DFT results

thiogallate-type CdAl2Se4, neutral point defect V(Al) (site 1 of 2), 35-atom cell by HSE06@PBE -> theoretical widest gap near the Fermi level 1.292 eV, theoretical gap between filled and empty levels 1.292 eV, net spin moment of the cell 1 μB, largest spin moment on one atom 0.202 μB; vs experiment: undoped CdAl2Se4 (I-4): band gap 3.07 eV (single crystal, 85 K, transmittance and reflectance)
Pb2Sc2Se5 (space group P-3m1) by DFT-LDA -> theoretical widest gap near the Fermi level 0.223 eV, theoretical gap between filled and empty levels 0.223 eV
β-Si3N4 by revPBE+D3 -> theoretical widest gap near the Fermi level 4.205 eV, theoretical gap between filled and empty levels 4.205 eV; vs experiment: Si3N4 (amorphous): band gap 5.0 eV (approximate value)
β-InSe by hybrid DFT (HSE06) -> theoretical widest gap near the Fermi level 1.128 eV, theoretical gap between filled and empty levels 1.128 eV; vs experiment: band gap 1.28 eV
wurtzite CdS by PBE0@PBE -> theoretical widest gap near the Fermi level 2.978 eV, theoretical gap between filled and empty levels 2.978 eV; vs experiment: band gap 2.4 eV (295 K)
Zn3S2Se (space group P21), neutral point defect V(S) (site 2 of 2), 24-atom cell by HSE06@PBE -> theoretical widest gap near the Fermi level 2.502 eV, theoretical gap between filled and empty levels 2.502 eV
Hf3ZrO8 (space group P1), N substituting for O (site 8 of 8), 1 in 16 by HSEsol (remark: doubtful) -> theoretical widest gap near the Fermi level 2.645 eV
B1 BaS, point defect La(Ba), 6.25% La by DFT (r2SCAN) -> theoretical widest gap near the Fermi level 2.489 eV, theoretical gap between filled and empty levels 0.000 eV; vs experiment: undoped BaS (rock salt, Fm-3m): band gap 3.8 eV
Na2Be3S4 (space group P-6m2) by PBEsol+D3(BJ) -> theoretical widest gap near the Fermi level 2.252 eV, theoretical gap between filled and empty levels 2.252 eV
TiSi2O6 (space group C222) by DFT (PBE) -> theoretical widest gap near the Fermi level 4.021 eV, theoretical gap between filled and empty levels 4.021 eV
SiO2 (space group I4/mcm) by HSE06@PBE -> theoretical widest gap near the Fermi level 6.824 eV, theoretical gap between filled and empty levels 6.824 eV; vs experiment: SiO2 (phase not stated): band gap 9.0 eV (indirect)
ordered Si0.5Ge0.5O2 (space group Cmmm), neutral point defect V(Ge), 24-atom cell by DFT (PBE) (remark: doubtful: the moment doesn't fit the electron count, so bands are partly filled on this k-mesh) -> theoretical widest gap near the Fermi level 2.688 eV, theoretical gap between filled and empty levels 0.000 eV
AlBN2 (space group P-4m2), neutral point defect V(N), 32-atom cell by DFT (PBE) -> theoretical widest gap near the Fermi level 1.849 eV, theoretical gap between filled and empty levels 0.160 eV
SiC3 (space group R3m), under -0.75% of biaxial strain in the (0001) plane ({111} on the underlying cubic axes) by DFT (PBE) -> theoretical widest gap near the Fermi level 1.371 eV, theoretical gap between filled and empty levels 1.371 eV
Sc5GaN6 (space group P-3m1) by r²SCAN+D3(BJ)-ATM -> theoretical widest gap near the Fermi level 0.649 eV, theoretical gap between filled and empty levels 0.649 eV
Mg2CdZn3O6 (space group P3m1), neutral point defect Cd(Mg) (site 1 of 2), 36-atom cell by HSE06@PBE -> theoretical widest gap near the Fermi level 1.946 eV, theoretical gap between filled and empty levels 1.946 eV
MgCd4Se3Te2 (space group Cm), neutral point defect V(Te) (next to 4 Cd), 30-atom cell by DFT (PBEsol) -> theoretical widest gap near the Fermi level 1.246 eV, theoretical gap between filled and empty levels 1.246 eV
GaAl2P3 (space group P3m1), neutral point defect V(Al) (site 1 of 2), 24-atom cell by PBE+D3(BJ) -> theoretical widest gap near the Fermi level 1.206 eV, theoretical gap between filled and empty levels 0.000 eV
LaBN2 (space group P-1) by PBE0@PBE -> theoretical widest gap near the Fermi level 4.152 eV, theoretical gap between filled and empty levels 4.152 eV
Ga8Se7S (space group P3m1) by PBE0@PBE -> theoretical widest gap near the Fermi level 2.166 eV, theoretical gap between filled and empty levels 2.166 eV
half-Heusler ScAuSn, point defect Ti(Sc), 1 in 8 by DFT (PBE) (remark: doubtful) -> theoretical widest gap near the Fermi level 0.212 eV
Ga2Al2GeO8 (space group C2/m), point defect Cl(O) (next to 1 Ga and 2 Ge), 1 in 16 by DFT (r2SCAN) -> theoretical widest gap near the Fermi level 3.062 eV, theoretical gap between filled and empty levels 0.000 eV
ordered Ge0.2Si0.8C (space group P3m1) by MS2 -> theoretical widest gap near the Fermi level 1.832 eV, theoretical gap between filled and empty levels 1.832 eV
ordered Mg0.5Zn0.5O (space group Cm), point defect Ga(Zn) (site 2 of 3), 1 in 9 by mBJ -> theoretical widest gap near the Fermi level 3.495 eV, theoretical gap between filled and empty levels 0.000 eV; vs experiment: Mg0.5Zn0.5O (alloy): band gap 4.5 eV (film)